Simulation summary

crystal	symmetry	system	measured	functional	remark	result
triclinic BiSbSeTe2	P1, #1	+4.5% [100]/[001] shear strain	-	HSE06@PBE	-	computed lowest direct band-gap energy E_dir 0.443 eV
monoclinic Cl8HfZr	P2, #3	biaxial ε_∥ = +1.5%, (001) plane	-	GLLB-SC	doubtful	direction-averaged hole mass m_h (harmonic mean) 2.106 m_e
alpha-Ga2O3	R-3c	-1% uniaxial strain along [0001]	Ga2O3 (alpha (corundum, rhombohedral), R-3c): electron mass = 0.316 m_e (film, along c, infrared ellipsometry)	DFT (LDA)	-	effective mass of electrons 0.23 m_e
YGaAlN3	Imm2	-	-	revPBE	-	direction-averaged hole mass m_h (harmonic mean) 0.387 m_e